Ru₂Co₂Cu₂AlGa in P4mm, superlattice period 1 + 1 / HSE06 hybrid DFT / N(E) within ~0.4 eV of EF 0.367 states/eV per atom / spin polarization around the Fermi energy -38.74 % / maximum site-projected spin moment 1.877 μB
Ba₂Co₃Rh₃Pb₄ in P6/mmm, superlattice period 2 + 2 / HSE06 hybrid DFT / N(E) within ~0.4 eV of EF 0.412 states/eV per atom / spin polarization around the Fermi energy -0.91 % / maximum site-projected spin moment 2.099 μB
TlAgSe in P4/nmm / DFT (PBEsol) / median photon energy hν for optical transitions 2.142 eV
MoAs₂ in Cmc2₁ / r2SCAN meta-GGA / a-axis length 3.275 Å / b 11.76 Å / unit-cell parameter c 5.321 Å / mass density 7.965 g/cm3 / mean NN distance 2.464 Å / mean As–neighbor distance (4 nearest neighbors) 2.550 Å
KAuAl₂O₄ in P-6m2, superlattice period 1 + 1 / HLE17 / electron band mass 1.11 mₑ
zinc-blende BAs / DFT-LDA / mean atomic volume 13.4 Å³ per atom [experiment: volume 13.63 Å³/atom (diffraction)]
InSn in P4/mmm, 1 + 1 superlattice / PET-OMat-S (machine-learned potential) / Voigt–Reuss–Hill shear modulus 12.77 GPa / VRH-averaged elastic modulus E 34.79 GPa / Poisson's ratio νH in the Hill approximation 0.362 / longitudinal wave speed cL in a polycrystal 2.909 km/s / polycrystalline shear wave velocity 1.353 km/s / elastic Debye temperature θD 149.8 K
SnPbMg2Se2Te2 in P3m1, 1 + 1 superlattice / r2SCAN meta-GGA / calculated energy band gap 1.22 eV